{"compound": "Sc3Pt2", "space_group": "P-3m1", "method": "PET-OMat-S (machine-learned potential)", "lowest optical phonon at the zone centre (negative if imaginary) [cm⁻¹]": 89.10}
{"compound": "Be₂Li₃NaS₄", "space_group": "Cm, monoclinic", "system": "at 8 GPa", "method": "r2SCAN", "remark": "without LO-TO splitting", "top optical phonon [cm-1]": 664}
{"compound": "ZnCu₂Hf", "space_group": "P4/mmm, tetragonal", "system": "constrained to the HfIr₂Zn lattice", "method": "OFR2", "density of states within about 0.2 eV of the Fermi level [states/eV per atom]": 0.842}
{"compound": "molybdenum mononitride", "space_group": "P6₃/mmc, hexagonal", "system": "+1% uniaxial strain parallel to [0001]", "method": "r2SCAN", "volume [Å³/atom]": 10, "lab value": "unstrained MoN (P63mc): volume 10.01 Å³/atom (diffraction)"}